In experiments on unstrained WO3 (P6/mmm), the volume is 14.99 Å³/atom (diffraction). With DFT (PBEsol), we obtain for h-WO₃ [P6/mmm, No. 191] (+1% isotropic strain within the (112̄0) plane) a volume per atom of 15.3 Å3/atom.
With rVV10, we obtain for Na₂HCl [P4/mmm, No. 123] a volume per atom of 19.5 Å3/atom.
Calculations on Na₂BrI [R3̄m, No. 166] with DFT (r2SCAN) yield a volume per atom of 29.7 Å3/atom.
Calculations on Ag₃BiSe₄ [P4̄3m, No. 215] with hybrid DFT (HSE06) yield a volume per atom of 28.5 Å3/atom.
With DFT (PBEsol), we obtain for Ba5Ga5Cd [P-6m2] a volume per atom of 30.5 Å3/atom.
Calculations on HgAlBSnO₆ [R3, No. 146] with DFT (PBEsol) yield a volume per atom of 11.8 Å3/atom.
With hybrid DFT (HSE06), we obtain for Sc₄Si₃GeO₁₄ [R3̄m, No. 166] a volume per atom of 9.3 Å3/atom.
When unstrained RhIn (Pm-3m) is measured, the volume is 16.32 Å³/atom (diffraction). Calculations on B2 RhIn (+1.5% isotropic strain within the (001) plane) with SG4 yield a volume per atom of 16.4 Å3/atom.
In experiments on WN (P-6m2), the volume is 10.23 Å³/atom (diffraction). With DFT (r2SCAN), we obtain for WC-type WN a volume per atom of 10.2 Å3/atom.
Calculations on W₄S₄Te₃Se [Cm, No. 8] (-1.6% strain applied along the [010] axis) with rev-vdW-DF2 yield a volume per atom of 20.7 Å3/atom.
Calculations on Ge₂Ga₂Te₅ [P3̄m1, No. 164] (-0.5% isotropic strain within the (0001) plane) with rev-vdW-DF2 yield a volume per atom of 27.0 Å3/atom.
With SCAN+rVV10, we obtain for NbAu7 [Fm-3m] a volume per atom of 17.1 Å3/atom.